According to DFT (LDA), cubic strontium titanium manganese oxide Sr₂TiMnO₆ in Fm3̄m, no. 225 has a lattice parameter a of 7.592 Å, a volumetric mass density of 5.678 g cm⁻³, a mean distance to the closest neighbouring atom of 2.037 Å, a smallest first-neighbour distance of strontium of 2.684 Å and a maximum distance from Sr to its first-shell neighbors of 2.684 Å.

According to DFT (LDA), orthorhombic Hf₄Si₃Ge in Cmmm, no. 65 (using the Ti₄Si₃Ge cell parameters) has a calculated band-gap energy of 0.00 eV.

According to DFT-PBE, hexagonal intermetallic Co₂PdNi in P6̄m2, no. 187 has a calculated band-gap energy of 0.00 eV.

At the DFT (LDA) level, orthorhombic intermetallic RhCo₁₁ in Pmm2, no. 25 (at 20 GPa) shows a magnetic moment of 1.35 Bohr magnetons per atom.

According to DFT (r2SCAN), tetragonal yttrium scandium aluminum oxide Y₂ScAlO₆ in P4/mmm, no. 123 (remark: doubtful) has a directional harmonic mean hole mass ⟨1/m_h*⟩⁻¹ of 0.732 m_0.

According to HSEsol, PbZn5STe5 in P3m1 has a calculated band-gap energy of 0.76 eV.

According to PET-OMat-S (machine-learned potential), rhombohedral ruthenium iron silicide RuFeSi₄ in R3̄m, no. 166 has a min. optical phonon freq. at Γ (imag. as negative) of 117.1 cm-1.

At the DFT (r2SCAN) level, cubic intermetallic Ta₂MoHg in Fm3̄m, no. 225 shows a min. optical phonon freq. at Γ (imag. as negative) of 119.0 cm-1.

According to DFT-PBE, orthorhombic CsSnClI₂ in Pmmm, no. 47 has a lattice parameter a of 4.660 Å, a lattice parameter b of 5.533 Å, a unit-cell parameter c of 8.514 Å, a volumetric mass density of 4.091 g cm⁻³ and a mean distance to the closest neighbouring atom of 3.232 Å.

According to DFT (r2SCAN), Ti3W3C5 in Cm (+2.4% biaxial strain in the (001) plane) has a D(E) averaged from about 0.4 eV below to about 0.4 eV above E_F of 0.362 states/eV per atom.

According to revPBE, monoclinic Mg₂Zn₂Se₃Te in Cm, no. 8 (remark: doubtful) has a directional harmonic mean hole mass ⟨1/m_h*⟩⁻¹ of 0.354 m_0.

According to PBE0@PBE, LiInSn2As4 in I-4 (at 3 GPa) has a calculated direct band gap of 1.594 eV.

At the DFT-PBE level, tetragonal Ti₂CN in P4/mmm, no. 123 (-1.6% uniaxial deformation along [100]) shows a volume of 9.8 Å³ per atom.

According to DFT-PBE, orthorhombic barium strontium zirconium oxide BaSrZr₂O₆ in Pmm2, no. 25 (-1.5% equibiaxial strain in (001)) has an electron effective mass m* of 0.62 m_0.

At the PET-MAD-S 1.6 (machine-learned potential) level, trigonal Ga₂AsSb in P3m1, no. 156 (using the In₂AsSb cell parameters) shows a min. optical phonon freq. at Γ (imag. as negative) of 62.29 cm-1.

According to DFT-PBEsol, a free-standing 2D crystal of C (+1.2% in-plane uniaxial strain perpendicular to the shortest lattice vector) (remark: doubtful) has a work function of 4.36 eV.

At the DFT (LDA) level, trigonal niobium tungsten molybdenum sulfide NbWMo₂S₈ in P3m1, no. 156 (remark: doubtful: the average over energy may be far from the value at the Fermi level itself, and can even change the other way) shows a D(E) averaged from about 0.4 eV below to about 0.4 eV above E_F of 0.190 states/eV per atom.

According to DFT-PBE, rhombohedral aluminum indium gallium sulfide Al₂InGaS₆ in R3, no. 146 has a directional harmonic mean hole mass ⟨1/m_h*⟩⁻¹ of 0.663 m_0.

According to PET-OMat-S (machine-learned potential), tetragonal lithium manganese iron oxide Li₂MnFeO₄ in I4̄m2, no. 119 (+2% uniaxial deformation along [110]) has a strain-induced change in total energy of 2.497 meV/atom and a tension-positive uniaxial stress of 4.192 GPa.

According to PBE+D3(BJ), trigonal NbWS₃Se in P3m1, no. 156 (+2.4% (0001) biaxial strain, out-of-plane dimension fixed) has a mean distance to the closest neighbouring atom of 2.474 Å, a smallest first-neighbour distance of selenium of 2.556 Å and a maximum distance from Se to its first-shell neighbors of 2.556 Å.

According to mBJ, tetragonal PbTiO3 in P4mm (+2.4% biaxial strain in the (001) plane) has a calculated band-gap energy of 2.23 eV.

At the WC level, wurtzite GaP shows a volume of 20.5 Å³ per atom. In experiments on GaP (F-43m), the volume is 20.24 Å³/atom (diffraction).

At the DFT-PBEsol level, wurtzite InSb in P63mc (-1.5% biaxial strain in the (0001) plane) (remark: without LO-TO splitting) shows a top zone-centre optical mode of 181 cm-1. Experimentally, unstrained InSb (zincblende, F-43m) has a highest zone-centre phonon of 179.6 cm⁻¹ (300 K, polarized micro-Raman).

According to PBE+D3(BJ), monoclinic indium sulfide InS in C2/m, no. 12 (remark: without LO-TO splitting) has a top zone-centre optical mode of 293 cm-1. Experimentally, InS (Pnnm) has a highest zone-centre phonon of 317.6 cm⁻¹ (single crystal, 300 K, Raman scattering).

At the DFT-PBE level, tetragonal potassium bismuth niobium oxide K₃BiNb₂O₉ in P4mm, no. 99 (+3.6% (001) biaxial strain, out-of-plane dimension fixed) shows a calculated band-gap energy of 0.00 eV.

At the DFT-PBEsol level, Hf2ZrTiO8 in Pmm2 (at 3 GPa) shows a maximum distance from O to its first-shell neighbors of 2.573 Å and a relative volume variation of -1.637 %.

At the DFT (r2SCAN) level, rhombohedral Mg₂Zn₃S₄Se in R3m, no. 160 (using the Cd₂Zn₃S₄Se cell parameters) shows a min. optical phonon freq. at Γ (imag. as negative) of 41.61 cm-1, an average high-frequency dielectric constant of 4.888 and an isotropically averaged refractive index n(λ → ∞) of 2.211.

At the r2SCAN+D4 level, beta-quartz SiO₂ (+2% equibiaxial strain in (112̄0)) shows a volume of 13.9 Å³ per atom. Measurements on unstrained SiO2 (P6222) find a volume of 13.23 Å³/atom (diffraction).

At the DFT (LDA) level, orthorhombic lithium chromium titanium oxide LiCrTiO₄ in Imma, no. 74 (+2.4% equibiaxial strain in (010)) shows a magnetic moment of 0.00 Bohr magnetons per atom.

At the DFT-PBE level, rhombohedral Ti₅V₂C₂N₅ in R3m, no. 160 shows a lattice parameter a of 2.997 Å, a unit-cell parameter c of 51.21 Å, a volumetric mass density of 5.445 g cm⁻³, a mean distance to the closest neighbouring atom of 2.104 Å, a smallest first-neighbour distance of nitrogen of 2.089 Å and a maximum distance from N to its first-shell neighbors of 2.157 Å.

At the PET-OMat-S (machine-learned potential) level, trigonal Ga₃PAs₂ in P3m1, no. 156 shows a ΔE_f of -0.35 eV atom⁻¹.

At the DFT (r2SCAN) level, CdSc2O4 in Fd-3m shows an electron effective mass m* of 0.38 m_0.